Simulation summary

compound & symmetry & system & functional & volume [Å³/atom] & experiment \\
\hline
N$_{4}$TaW$_{3}$ & Amm2 & biaxial ε$_{∥}$ = +2%, (001) plane & DFT (PBE) & 10.8 & - \\
Ge$_{3}$Mo$_{2}$Si & Pm & biaxial ε$_{∥}$ = +3%, (001) plane & PET-OMat-S (machine-learned potential) & 16.3 & - \\
wolframite-type MgO$_{4}$W & - & biaxial ε$_{∥}$ = +0.8%, (100) plane & DFT (PBEsol) & 11.0 & unstrained MgO4W (P2/c): volume 11.00 Å³/atom (diffraction) \\
Ge$_{3}$Si$_{5}$ & P3m1 & - & MACE-MPA-0 (machine-learned potential) & 21.6 & - \\
Ag$_{2}$MgS$_{4}$Si & P1 & - & MACE-MPA-0 (machine-learned potential) & 22.3 & - \\
cubic perovskite CsCdF3 & Pm-3m & +1% biaxial strain in the (111) plane & PET-OMat-S (machine-learned potential) & 19.2 & - \\
GeSb$_{2}$SeTe$_{3}$ & R3m & - & optB88-vdW & 31.5 & - \\
half-Heusler BiLaPt & - & - & RPBE+U & 28.9 & - \\
CSi$_{3}$ & P-4m2 & - & PET-OMAD-S (machine-learned potential) & 14.6 & - \\
BaHf$_{2}$O$_{6}$Sr & P4/mmm & biaxial ε$_{∥}$ = -1.5%, (001) plane & PET-OMAD-S (machine-learned potential) & 13.7 & - \\
Ni$_{3}$Pd & P-6m2 & - & DFT (PBE) & 12.2 & - \\
Ga$_{12}$Gd$_{4}$Mg & Im-3m & - & PBE+U & 20.2 & - \\
BiNbO$_{8}$Si$_{2}$ & I-4m2 & +2.25% uniaxial strain parallel to [001] & DFT (PBE) & 11.9 & - \\
SnRuAs2 & R3m & at 2 GPa & TPSS & 23.7 & - \\
dhcp Al & - & P = 3 GPa & DFT (r2SCAN) & 15.4 & Al (Fm-3m) at ambient pressure: volume 16.41 Å³/atom (diffraction) \\
antifluorite Li$_{2}$O & - & P = 3 GPa & SevenNet-0 (machine-learned potential) & 8.1 & Li2O (Fm-3m) at ambient pressure: volume 8.18 Å³/atom (diffraction) \\